First-principles data

Q: What does PBEsol give for NaSrTa<sub>2</sub>O<sub>6</sub> (R-3)?
A: The B<sub>0</sub> is 156 GPa.

Task: estimate the r2SCAN result for LiAlW<sub>2</sub>Si<sub>3</sub>N<sub>8</sub> (Pm).
Answer: B<sub>0</sub> 153 GPa

Task: estimate the r²SCAN+rVV10 result for ordered K<sub>0.5</sub>Na<sub>0.5</sub>Cl (R-3m).
Answer: B<sub>0</sub> 25 GPa

Q: What does r2SCAN give for Ge<sub>3</sub>O<sub>3</sub>N<sub>2</sub> (Cmc2<sub>1</sub>)?
A: The B<sub>0</sub> is 214 GPa.

Q: What does r²SCAN+rVV10 give for Hf4Be2GeSiTe2 (Imm2)?
A: The B<sub>0</sub> is 67 GPa.

Q: What does r2SCAN give for AgGaTeS (Cc)?
A: The B<sub>0</sub> is 55 GPa.

Task: estimate the r²SCAN+rVV10 result for Dy6MgSc2HfS14 (P2/m).
Answer: B<sub>0</sub> 64 GPa

Q: What does PBEsol give for TiPd<sub>5</sub>Hg<sub>2</sub> (P4/mmm)?
A: The B<sub>0</sub> is 172 GPa.

Task: estimate the r²SCAN+U result for KY<sub>2</sub>CuO<sub>4</sub> (P-3m1).
Answer: B<sub>0</sub> 100 GPa

Q: What does r²SCAN+rVV10 give for OsBeSi (I4mm)?
A: The B<sub>0</sub> is 259 GPa.

Task: estimate the r2SCAN result for MgHfZrN<sub>3</sub> (C2/m).
Answer: B<sub>0</sub> 225 GPa

Task: estimate the r2SCAN result for BeTa<sub>2</sub>SiO<sub>8</sub> (I-4m2).
Answer: B<sub>0</sub> 268 GPa

Q: What does r²SCAN+rVV10 give for TiRuP (P-62m)?
A: The B<sub>0</sub> is 241 GPa.

Q: What does r2SCAN give for ZnGaRhO<sub>4</sub> (Imma)?
A: The B<sub>0</sub> is 198 GPa.

Q: What does r²SCAN+rVV10 give for CaCdSi (F-43m)?
A: The B<sub>0</sub> is 52 GPa.

Q: What does r²SCAN+rVV10 give for Th4As5S3 (P4mm)?
A: The B<sub>0</sub> is 106 GPa.

Task: estimate the r2SCAN result for HgTa<sub>2</sub>O<sub>6</sub> (Pnma).
Answer: B<sub>0</sub> 106 GPa

Task: estimate the r²SCAN+rVV10 result for BaPo (P6<sub>3</sub>/mmc).
Answer: B<sub>0</sub> 29 GPa

Q: What does r²SCAN+rVV10 give for As2Te2Se (P21/c)?
A: The B<sub>0</sub> is 18 GPa.

Task: estimate the r²SCAN+rVV10 result for Sc<sub>3</sub>In<sub>2</sub>Te<sub>6</sub> (C2/m).
Answer: B<sub>0</sub> 36 GPa

Q: What does r²SCAN+rVV10 give for BeCP<sub>2</sub> (I-42d)?
A: The B<sub>0</sub> is 141 GPa.

Task: estimate the r²SCAN+rVV10 result for ordered BeTe<sub>0.8</sub>Se<sub>0.2</sub> (Imm2).
Answer: B<sub>0</sub> 64 GPa

Q: What does r2SCAN give for ErSiS (P3m1)?
A: The B<sub>0</sub> is 100 GPa.

Task: estimate the r²SCAN+U result for KCoO<sub>2</sub> (R-3m).
Answer: B<sub>0</sub> 147 GPa

Q: What does r2SCAN give for perovskite CaFeO<sub>3</sub> (Pnma)?
A: The B<sub>0</sub> is 175 GPa.

Q: What does r2SCAN give for GeSi<sub>2</sub>O<sub>6</sub> (C2/c)?
A: The B<sub>0</sub> is 28 GPa.

Task: estimate the r2SCAN result for LaAg<sub>2</sub>O<sub>4</sub> (C2/c).
Answer: B<sub>0</sub> 134 GPa

Experiment gives InP (F-43m) a bulk modulus of 71.1 GPa (zincblende, ultrasonic).
Task: estimate the r2SCAN result for zinc-blende InP (F-43m).
Answer: B<sub>0</sub> 68 GPa

Task: estimate the r2SCAN result for Ti<sub>4</sub>GeN<sub>3</sub> (P6<sub>3</sub>/mmc).
Answer: B<sub>0</sub> 225 GPa

Experiment gives TiSnO3 (R-3) a bulk modulus of 23 GPa (synchrotron powder diffraction in a diamond anvil cell to 19 GPa).
Q: What does r²SCAN+U give for tetragonal perovskite TiSnO<sub>3</sub> (P4mm)?
A: The B<sub>0</sub> is 75 GPa.

Q: What does r2SCAN give for perovskite HgMnO<sub>3</sub>?
A: The B<sub>0</sub> is 205 GPa.

Q: What does r²SCAN+rVV10 give for Al<sub>4</sub>As<sub>2</sub>S<sub>3</sub> (Imm2)?
A: The B<sub>0</sub> is 49 GPa.